DFT results

- Mo (Im-3m), +0.8% biaxial strain in the (001) plane: DFT (r2SCAN) resistivity ρ at 300 K 6 μΩ cm [experiment: unstrained Mo (Im-3m): resistivity 5.17 μΩ cm (273 K)]
- ZrWN (P3m1, no. 156): DFT (r2SCAN) resistivity ρ at 300 K 24 μΩ cm
- rutile-type IrO₂, +1.2% (001) biaxial strain: DFT (PBEsol) resistivity ρ at 300 K 9 μΩ cm [experiment: unstrained IrO2 (P42/mnm): resistivity 30 μΩ cm (295 K)]
- TiRu₂Al (P4/mmm, no. 123): DFT (r2SCAN) resistivity ρ at 300 K 10 μΩ cm
- NbMoRuC (P6̄m2, no. 187): DFT (PBEsol) resistivity ρ at 300 K 36 μΩ cm
- TaMo₃ (P4/mmm, no. 123): DFT (PBEsol) resistivity ρ at 300 K 4 μΩ cm
- ε-Ti₂N (P4₂/mnm, no. 136): DFT (PBEsol) resistivity ρ at 300 K 21 μΩ cm
- Zr₂CN (P4/mmm, no. 123): DFT (PBEsol) resistivity ρ at 300 K 13 μΩ cm
- K (Im3̄m, no. 229), -1% [110] uniaxial strain: DFT (r2SCAN) resistivity ρ at 300 K 4 μΩ cm [experiment: unstrained K (bcc, Im-3m): resistivity 7 μΩ cm]
- 3R-CaSi2 (R-3m): DFT (r2SCAN) (remark: doubtful) resistivity ρ at 300 K 43 μΩ cm [experiment: resistivity 33.2 μΩ cm (3-layer polytype, polycrystal, 273 K)]
- ZrTaC₂ (P6̄m2, no. 187), same cell size and shape as ZrWC₂: DFT (r2SCAN) resistivity ρ at 300 K 61 μΩ cm
- bcc V: DFT (PBEsol) resistivity ρ at 300 K 25 μΩ cm [experiment: resistivity 20 μΩ cm (bcc, 300 K)]
- Al, +2% [001] uniaxial strain: DFT (r2SCAN) resistivity ρ at 300 K 2 μΩ cm [experiment: unstrained Al (Fm-3m): resistivity 2.6 μΩ cm (293 K)]
- HfTaC2 (P4/mmm): DFT (PBEsol) resistivity ρ at 300 K 15 μΩ cm
- hcp Cd, +0.75% (101̄0) biaxial strain: DFT (PBEsol) resistivity ρ at 300 K 9 μΩ cm [experiment: unstrained Cd (hcp, P63/mmc): resistivity 7.7 μΩ cm (293 K)]
- Pt₂In₃ (P3̄m1, no. 164): DFT (PBEsol) resistivity ρ at 300 K 10 μΩ cm
- NiAs-type ScTe, +2.4% [0001] uniaxial strain: DFT (PBEsol) resistivity ρ at 300 K 49 μΩ cm
- NbSiAs (P4/nmm): DFT (PBEsol) (remark: doubtful) resistivity ρ at 300 K 39 μΩ cm [experiment: resistivity 410 μΩ cm (300 K)]
- B1 TiC, -0.8% (001) biaxial strain: DFT (r2SCAN) resistivity ρ at 300 K 11 μΩ cm [experiment: unstrained TiC (Fm-3m): resistivity 68.2 μΩ cm]
- Zr₂Ga (I4/mcm, no. 140): DFT (PBEsol) resistivity ρ at 300 K 38 μΩ cm
- Ga (Cmce): DFT (PBEsol) resistivity ρ at 300 K 13 μΩ cm [experiment: resistivity 14.7 μΩ cm]
- TaMo (Pm-3m): DFT (PBEsol) resistivity ρ at 300 K 4 μΩ cm
- cubic ZrN: DFT (r2SCAN) resistivity ρ at 300 K 15 μΩ cm [experiment: resistivity 14 μΩ cm (NaCl type)]
- WMo3 (P4/mmm): DFT (PBEsol) resistivity ρ at 300 K 6 μΩ cm
- AuCu3-type YPt₃: DFT (PBEsol) resistivity ρ at 300 K 14 μΩ cm
- AgCuSn₂ (P3̄m1, no. 164): DFT (PBEsol) resistivity ρ at 300 K 8 μΩ cm
- Zr₂HfC₃ (P3̄m1, no. 164), same cell size and shape as Zr₂TiC₃: DFT (PBEsol) resistivity ρ at 300 K 11 μΩ cm
- D022 TaAl₃, at 6 GPa: DFT (r2SCAN) (remark: doubtful) resistivity ρ at 300 K 19 μΩ cm [experiment: TaAl3 (I4/mmm) at ambient pressure: resistivity 141.9 μΩ cm]
- rock salt ZrB: DFT (r2SCAN) resistivity ρ at 300 K 11 μΩ cm [experiment: resistivity 30 μΩ cm (fcc)]
- hcp Li (P63/mmc), -1.5% uniaxial strain along [0001]: DFT (r2SCAN) resistivity ρ at 300 K 9 μΩ cm [experiment: unstrained Li (bcc, Im-3m): resistivity 8.55 μΩ cm (273 K)]
- NaCl-type ScP: DFT (PBEsol) resistivity ρ at 300 K 12 μΩ cm
- Pt₃Ir (P6̄m2, no. 187), same cell size and shape as Ru₃Ir: DFT (PBEsol) resistivity ρ at 300 K 14 μΩ cm